First-principles data

Formula & Symmetry & System & Method & Remark & Result & measured \\
\hline
tetragonal Na$_2$RbSbO$_4$ & I-42m, tetragonal & - & DFT-r2SCAN & without LO-TO splitting & highest phonon wavenumber at q = 0 (without LO–TO splitting) 719 cm-1 & - \\
rhombohedral PdSrH$_6$ & R-3m, rhombohedral & under uniaxial strain of -1.5% in the [0001] direction & DFT-r2SCAN & - & calculated electronic band gap 2.24 eV & - \\
SnMoS4 & Cm & - & SCAN+rVV10 & - & DOS within ~0.2 eV of E$_F$ 0.281 states/eV per atom & - \\
CdSbO2I & P21/m & - & AM05+U & - & calculated electronic band gap 1.57 eV & - \\
cubic InNi$_4$Y & F-43m, cubic & - & PET-OMat-S (machine-learned potential) & - & longitudinal acoustic velocity (polycrystalline average) 4.953 km s⁻¹; transverse wave speed c$_T$ in a polycrystalline solid 2.592 km s⁻¹; Debye temperature Θ$_D$ from the average sound velocity 353.9 K & - \\
zinc-blende BeSe & F-43m & +1.6% biaxial strain in the (110) plane, other dimensions held & PET-OMat-S (machine-learned potential) & - & strain energy per atom 5.079 meV/atom; average in-plane stress (tensile positive) 2.815 GPa & - \\
La2PSe & R-3m & - & PET-OMAD-S (machine-learned potential) & - & lowest Γ-point phonon frequency excluding acoustic modes (imaginary reported as negative) 99.44 cm-1 & - \\
monoclinic ZrAuCsF$_6$ & C2, monoclinic & - & SCAN0 & - & calculated E$_g$ (direct) 4.551 eV & - \\
orthorhombic B$_4$P$_3$N & Imm2, orthorhombic & under biaxial strain of +2% in the (010) plane & rVV10 & - & lowest Γ-point phonon frequency excluding acoustic modes (imaginary reported as negative) 81.61 cm-1 & - \\
Ba2Mg2P2O & I4/mmm & - & DFT-PBEsol & - & ΔE$_f$ -1.45 eV/atom & - \\
monoclinic aluminum orthotantalate & C2/c, monoclinic & - & DFT-PBEsol & - & crystallographic density D$_x$ 8.008 g/cm³; nearest-neighbor distance averaged over all atoms 1.846 Å; a-axis length 6.346 Å; b-axis length 10.01 Å; c 4.708 Å; lattice angle β of the conventional cell 131.1 deg & AlTaO4 (alumotantite, Pbcn): density 7.47 g/cm³ \\
Mg3Zn2Se2Te3 & R3m & - & PET-OMat-S (machine-learned potential) & - & ΔE$_f$ -0.80 eV/atom & - \\
In2Ga2NSb3 & Pmm2 & - & r2SCAN+SOC & - & volume 26.2 Å3/atom & - \\
tetragonal lanthanum orthoniobate & I4$_1$/a, tetragonal & under uniaxial strain of +3% in the [001] direction & DFT-PBEsol & - & volume 14.0 Å3/atom & unstrained LaNbO4 (C2/c): volume 13.95 Å³/atom (diffraction) \\
L10 NiFe & P4/mmm & - & EAM (force field) & without LO-TO splitting & highest phonon wavenumber at q = 0 (without LO–TO splitting) 512 cm-1 & - \\
Ti3MoIn2 & P4/mmm & - & HISS & - & DOS within ~0.2 eV of E$_F$ 0.397 states/eV per atom & - \\
tetragonal Au$_2$MgSc & P4/mmm, tetragonal & - & DFT-r2SCAN & - & crystallographic density D$_x$ 10.38 g/cm³; nearest-neighbor distance averaged over all atoms 2.888 Å; a-axis length 3.301 Å; c 6.802 Å; mean bond length between the Sc site and its 14 nearest neighbours 3.079 Å & - \\
monoclinic HgLi$_2$GeS$_2$Te$_2$ & C2, monoclinic & - & optB88-vdW & - & average electron effective mass 0.14 mₑ & - \\
tetragonal PtCa$_2$YBa & P4/mmm, tetragonal & - & PET-OMat-S (machine-learned potential) & - & volume 37.3 Å3/atom & - \\
NaSbO2 & C2/c & - & MACE-MPA-0 (machine-learned potential) & - & volume 16.1 Å3/atom & - \\
cubic BeSiB & F-43m, cubic & - & DFT-r2SCAN & - & crystallographic density D$_x$ 2.712 g/cm³; nearest-neighbor distance averaged over all atoms 2.120 Å; a-axis length 4.896 Å; mean bond length between the Si site and its 4 nearest neighbours 2.120 Å & - \\
tetragonal BiSr$_2$Cl$_2$ & I4/mmm, tetragonal & - & SevenNet-0 (machine-learned potential) & - & ΔE$_f$ -1.76 eV/atom & - \\
trigonal GaNbN$_2$ & P3m1, trigonal & - & rVV10 & - & ΔE$_f$ -0.49 eV/atom & - \\
monoclinic SnTiBa$_2$O$_6$ & C2/m, monoclinic & using the Ba$_2$PbSnO$_6$ cell parameters & mBJ & - & calculated E$_g$ (direct) 2.457 eV & - \\
tetragonal ordered Sc$_{0.5}$Al$_{0.5}$N & P-4m2, tetragonal & under an applied pressure of 1.5 GPa & B3LYP & - & calculated electronic band gap 3.91 eV & - \\
cubic MgBa$_3$O & Pm-3m, cubic & ε$_{biax}$ = +2% in the (001) plane, all other strains zero & DFT-HSE06 & - & lowest Γ-point phonon frequency excluding acoustic modes (imaginary reported as negative) -77.37 cm-1 & - \\
monoclinic ordered HgSe$_{0.5}$S$_{0.5}$ & C2/m, monoclinic & - & DFT-HSE06 & without LO-TO splitting & highest phonon wavenumber at q = 0 (without LO–TO splitting) 338 cm-1 & - \\
SnCl4 & C2/c & at 3 GPa & HLE16 & - & calculated electronic band gap 3.54 eV & - \\
cubic NbHf & Fd-3m, cubic & - & rev-vdW-DF2 & - & DOS within ~0.2 eV of E$_F$ 1.640 states/eV per atom; Fermi velocity averaged over the Fermi surface 4.212 10⁵ m/s & - \\
tetragonal Rb$_2$PoI$_6$ & I4/m, tetragonal & - & DFT-PBEsol & - & a-axis length 7.954 Å; c 12.24 Å; crystallographic density D$_x$ 4.894 g/cm³; nearest-neighbor distance averaged over all atoms 3.167 Å & - \\
tetragonal GaCu$_2$Zn$_4$ & I4/mmm, tetragonal & - & DFT-HSE06 & doubtful: it includes the strain energy of another functional's geometry & ΔE$_f$ 0.04 eV/atom & - \\
ZrAg5O3 & P31m & - & vdW-DF & - & ΔE$_f$ -0.95 eV/atom & - \\